Ca3In2O6 (I4/mmm) was studied in HSE06 hybrid DFT, where its onset energy of strong light absorption (abs. coeff. 10/μm) equals 5.132 eV, its reflectance (589 nm) equals 9.214 %, its refractive index n (λ = 589 nm) equals 1.872, its 589 nm extinction coefficient equals 0.000, its refractive index n (λ = 193 nm) equals 2.186 and its 193 nm extinction coefficient equals 0.314.

Measurements on CO (P213) find a refractive index of 1.3 (film, at 632.8 nm, 20 K, laser interferometry). Within rev-vdW-DF2, alpha-carbon monoxide ([001] axis strained by -3.6%, remaining dimensions unchanged) is found to have an onset energy of strong light absorption (abs. coeff. 10/μm) of 5.734 eV, a reflectance (589 nm) of 3.532 %, a refractive index n (λ = 589 nm) of 1.463, a 589 nm extinction coefficient of 0.000, a refractive index n (λ = 193 nm) of 1.620 and a 193 nm extinction coefficient of 0.322.

ruthenium tetroxide (RuO4) (C2/c) was studied in rev-vdW-DF2, where its onset energy of strong light absorption (abs. coeff. 10/μm) equals 2.546 eV, its reflectance (589 nm) equals 26.15 %, its refractive index n (λ = 589 nm) equals 3.093, its 589 nm extinction coefficient equals 0.000, its refractive index n (λ = 193 nm) equals 1.760 and its 193 nm extinction coefficient equals 0.795.

Within TASK, BiInS3 (Cmc21) is found to have an onset energy of strong light absorption (abs. coeff. 10/μm) of 3.267 eV, a reflectance (589 nm) of 22.69 %, a refractive index n (λ = 589 nm) of 2.820, a 589 nm extinction coefficient of 0.000, a refractive index n (λ = 193 nm) of 1.517 and a 193 nm extinction coefficient of 1.869.

Within HSE06 hybrid DFT, CuGaOS (P21/c) is found to have an onset energy of strong light absorption (abs. coeff. 10/μm) of 3.025 eV, a reflectance (589 nm) of 16.46 %, a refractive index n (λ = 589 nm) of 2.355, a 589 nm extinction coefficient of 0.142, a refractive index n (λ = 193 nm) of 2.225 and a 193 nm extinction coefficient of 0.948.

InAl5As4P2 (P3m1) (under 2 GPa pressure) was studied in HSE06 hybrid DFT, where its onset energy of strong light absorption (abs. coeff. 10/μm) equals 3.600 eV, its reflectance (589 nm) equals 24.61 %, its refractive index n (λ = 589 nm) equals 2.969, its 589 nm extinction coefficient equals 0.000, its refractive index n (λ = 193 nm) equals 2.050 and its 193 nm extinction coefficient equals 2.935.

magnesium telluride (MgTe) (P42/mnm) ([100] axis strained by +1%, remaining dimensions unchanged) was studied in TASK, where its onset energy of strong light absorption (abs. coeff. 10/μm) equals 5.327 eV, its reflectance (589 nm) equals 11.35 %, its refractive index n (λ = 589 nm) equals 2.016, its 589 nm extinction coefficient equals 0.000, its refractive index n (λ = 193 nm) equals 2.807 and its 193 nm extinction coefficient equals 1.832.

Ruddlesden-Popper barium orthostannate (I4/mmm) (under 3 GPa pressure) was studied in mBJ, where its onset energy of strong light absorption (abs. coeff. 10/μm) equals 5.471 eV, its reflectance (589 nm) equals 9.902 %, its refractive index n (λ = 589 nm) equals 1.918, its 589 nm extinction coefficient equals 0.000, its refractive index n (λ = 193 nm) equals 2.367 and its 193 nm extinction coefficient equals 0.365.

InNbP2O8 (C2/m) (at 6 GPa) was studied in GGA-PBEsol, where its onset energy of strong light absorption (abs. coeff. 10/μm) equals 1.112 eV, its refractive index n (λ = 193 nm) equals 1.686 and its 193 nm extinction coefficient equals 1.011.

lutetium(III) selenide (Lu2Se3) (R-3m) was studied in HSE06+D3(BJ), where its onset energy of strong light absorption (abs. coeff. 10/μm) equals 3.372 eV, its reflectance (589 nm) equals 20.59 %, its refractive index n (λ = 589 nm) equals 2.662, its 589 nm extinction coefficient equals 0.000, its refractive index n (λ = 193 nm) equals 2.130 and its 193 nm extinction coefficient equals 1.651.

K6OSe2 (P-3m1) (applied [1-100]–[0001] shear of +1.5%) was studied in DSH, where its onset energy of strong light absorption (abs. coeff. 10/μm) equals 4.692 eV, its reflectance (589 nm) equals 8.223 %, its refractive index n (λ = 589 nm) equals 1.804, its 589 nm extinction coefficient equals 0.000, its refractive index n (λ = 193 nm) equals 2.573 and its 193 nm extinction coefficient equals 0.500.

Within HSE06 hybrid DFT, CsCuC2 (P4/mmm) (on the lattice of RbCuC2) is found to have an onset energy of strong light absorption (abs. coeff. 10/μm) of 3.566 eV, a reflectance (589 nm) of 9.656 %, a refractive index n (λ = 589 nm) of 1.902, a 589 nm extinction coefficient of 0.000, a refractive index n (λ = 193 nm) of 1.411 and a 193 nm extinction coefficient of 0.303.

MgZn7S7Se (P3m1) was studied in GGA-PBEsol, where its onset energy of strong light absorption (abs. coeff. 10/μm) equals 3.437 eV, its reflectance (589 nm) equals 21.82 %, its refractive index n (λ = 589 nm) equals 2.751, its 589 nm extinction coefficient equals 0.070, its refractive index n (λ = 193 nm) equals 2.251 and its 193 nm extinction coefficient equals 2.192.

Within HSE06 hybrid DFT, ordered AlP0.4As0.6 (I-4m2) (under 4 GPa pressure) is found to have an onset energy of strong light absorption (abs. coeff. 10/μm) of 4.149 eV, a reflectance (589 nm) of 23.48 %, a refractive index n (λ = 589 nm) of 2.880, a 589 nm extinction coefficient of 0.000, a refractive index n (λ = 193 nm) of 2.194 and a 193 nm extinction coefficient of 3.002.

Within revPBE0, Cs2H2SSe (P-1) (under 1.5 GPa pressure) is found to have an onset energy of strong light absorption (abs. coeff. 10/μm) of 5.789 eV, a reflectance (589 nm) of 8.528 %, a refractive index n (λ = 589 nm) of 1.825, a 589 nm extinction coefficient of 0.000, a refractive index n (λ = 193 nm) of 2.428 and a 193 nm extinction coefficient of 0.399.

Within r2SCAN meta-GGA, La7YO12 (Pm) (under 3 GPa pressure) is found to have an onset energy of strong light absorption (abs. coeff. 10/μm) of 4.555 eV, a reflectance (589 nm) of 14.59 %, a refractive index n (λ = 589 nm) of 2.236, a 589 nm extinction coefficient of 0.000, a refractive index n (λ = 193 nm) of 2.564 and a 193 nm extinction coefficient of 1.118.